Computed values

Na3SH (Pm-3m) by DFT-r2SCAN -> volume 17 Å³ per atom
MoP2 (C2/m, #12) by r2SCAN+D3(BJ) -> volume 14 Å³ per atom
MgTiTa (P4/nmm) by DFT-HSE06 (remark: doubtful: it includes the strain energy of another functional's geometry) -> formation energy 0.1 eV per atom
Cr3Rh (Pm-3m, #221) by HSE12 -> lowest optical phonon at the zone centre (negative if imaginary) 180.8 cm⁻¹
ordered Cd0.4Hg0.4Zn0.2S (R3m, #160) by DD-RSH-CAM -> calculated smallest direct gap 1.454 eV
4H-Cu (P6_3/mmc, #194) by CHGNet 0.3.0 (machine-learned potential) -> energy relative to the fcc structure -2.53 meV/atom
cubic antiperovskite Ca3SnO, under biaxial strain of -0.75% in the (111) plane by rev-vdW-DF2 -> volume 22 Å³ per atom [observed: unstrained Ca3SnO (Pm-3m): volume 22.59 Å³/atom (diffraction)]
CsNaH2I4 (I422) by DFT-r2SCAN -> volume 38 Å³ per atom
1T-VSe2 by BEEF-vdW (remark: doubtful: it relaxed to a cell whose proportions differ from the given one's by over 8%) -> density of states within about 0.4 eV of the Fermi level 0.671 states/eV per atom, spin polarisation near the Fermi level 27.82 %, largest spin moment on one atom 0.867 μB
Zr2TiCu (P4/mmm), +1% biaxial strain in the (100) plane by DFT-HSE06 (remark: without LO-TO splitting) -> highest zone-center phonon frequency 238 cm⁻¹
L12 Pt3Pb (Pm-3m) by HISS+SOC -> lowest optical phonon at the zone centre (negative if imaginary) 88.14 cm⁻¹
Zr6Al2P (P-62m, #189) by DFT-r2SCAN -> resistivity from phonons at 300 K (in the basal plane) 122.6 μΩ cm, resistivity from phonons at 300 K (along c) 28.95 μΩ cm, electron-phonon coupling constant λ 0.578, electrons' mean free path at 300 K 3.583 nm
MnCo2In3 (Cmmm, #65) by DFT-PBEsol -> net magnetic moment 0.8 μB per atom
CdIn2HfO6 (R3, #146) by DFT-PBEsol -> elastic Debye temperature 370.7 K
Sr2N2H (C2/c, #15) by DFT-PBEsol -> bulk modulus 42 GPa
CaLaPt4 (C2/m) by DFT-PBEsol -> density of states within about 0.4 eV of the Fermi level 0.645 states/eV per atom
In3AlGa2Sb6 (P31m, #157) by DFT-PBEsol -> bulk modulus 46 GPa
CeC2 (I4/mmm) by SevenNet-0 (machine-learned potential) (remark: without LO-TO splitting) -> highest zone-center phonon frequency 1522 cm⁻¹
cristobalite-type GeO2 (P4_12_12, #92) by DFT-HSE06 -> calculated smallest direct gap 5.449 eV [observed: GeO2 (rutile, P42/mnm): band gap 4.6 eV]
LiHfNO (P-6m2, #187) by DFT (LDA) -> calculated smallest direct gap 1.818 eV
ordered WOI2.5Br1.5 (P1, #1) by r2SCAN+rVV10 -> mean electron effective mass 0.37 electron masses
TiHfMoC3 (Imm2) by DFT-PBEsol -> density of states within about 0.2 eV of the Fermi level 0.325 states/eV per atom, shear modulus (Hill average) 204.6 GPa, Young's modulus (Hill average) 497.4 GPa, Drude plasma energy (mean over directions) 5.066 eV, resistivity times mean free path, ρλ (mean over directions) 11.27 10⁻¹⁶ Ω m², Poisson's ratio (Hill average) 0.215
β-GaN, +3% shear, axes [110] and [001] by DD-r2SCANH+SOC -> calculated band gap 3.4 eV [observed: unstrained GaN (cubic, F-43m): band gap 3.3 eV]
K2Ag2SeTe (P-6m2) by DFT-PBEsol -> bulk modulus 29 GPa